First-principles data

With HSE12s, we obtain for Co3Zn in P-6m2 a calculated band gap of 0.00 eV.
With HLE16, we obtain for the (110) surface of Pb2SeTe in Pmn21 (12.6 Å film) (remark: doubtful: the cells may differ in a second way, such as a distortion that only some of them made, so their differences needn't come from the stated change) a calculated band gap of 1.19 eV. In experiments on bulk PbSe0.5Te0.5 (alloy, Fm-3m), the band gap is 0.3 eV (300 K, optical gap).
Calculations on Nb3W2Mo2 in Fmmm, no. 69 with HISS yield a calculated band gap of 0.00 eV.
Calculations on the (101) surface of Ti5Rh4Pt in P4/mmm (11.4 Å film) with HISS yield a calculated band gap of 0.00 eV.
With HSE, we obtain for a Pt2Cu3(001) slab in P42/m, no. 84 (7.6 Å film) a calculated band gap of 0.00 eV.
With HSE, we obtain for HfZrGe2 in Pmc21, no. 26 a calculated band gap of 0.00 eV.
With r²SCAN, we obtain for an IrRh2Co4(100) slab in C2/m, no. 12 (4.2 Å film) a calculated band gap of 0.00 eV.
Calculations on ScAuSi in P-6m2, no. 187 with HSE yield a calculated band gap of 0.00 eV.
Calculations on a Be2HgZnTe4(11-20) slab in P3m1, no. 156 (8.3 Å film) with HISS yield a calculated band gap of 2.75 eV.
Calculations on a Mg3RhCu2(110) slab in P4/mmm, no. 123 (4.4 Å film) with r²SCAN yield a calculated band gap of 0.00 eV.
Calculations on W2Sb3 in C2/m, no. 12 with GGA-PBEsol yield a calculated band gap of 0.00 eV.
Calculations on a Ti3C2N(010) slab in Immm, no. 71 (10.6 Å film) with HSE yield a calculated band gap of 0.00 eV.
Calculations on Sc2Zn2Sn in C2/m, no. 12 with GGA-PBEsol yield a calculated band gap of 0.00 eV.
With AM05, we obtain for Na3Sr2CaSb2Bi in Amm2, no. 38 a calculated band gap of 0.68 eV.
Calculations on TiNbNi2Zn2 in P-3m1, no. 164 with HSE12 yield a calculated band gap of 0.00 eV.
Calculations on a TiNi2Cu(110) slab in P4/mmm, no. 123 (6.4 Å film) with HSE12 yield a calculated band gap of 0.00 eV.
With sX-LDA, we obtain for Th2NSbO in I-4m2, no. 119 a calculated band gap of 0.70 eV.
Calculations on In3Ga in Pm-3m, no. 221 with HISS yield a calculated band gap of 0.00 eV.
Calculations on Eu2Zn4Si3Ge in Amm2, no. 38 with HSE yield a calculated band gap of 0.00 eV.
With HSEsol, we obtain for BaIr in R-3m a calculated band gap of 0.00 eV.
With r²SCAN, we obtain for Al2ZrO5 in Cmcm, no. 63 a calculated band gap of 5.34 eV.
Calculations on a Mg3ZnO4(100) slab in Imm2, no. 44 (8.7 Å film) with mBEEF yield a calculated band gap of 2.92 eV.
With HISS+SOC, we obtain for LiAuC2 in P-6m2, no. 187 a calculated band gap of 2.36 eV.
With MS0, we obtain for a TaIrO4(100) slab in C2/m, no. 12 (11.9 Å film) a calculated band gap of 1.02 eV.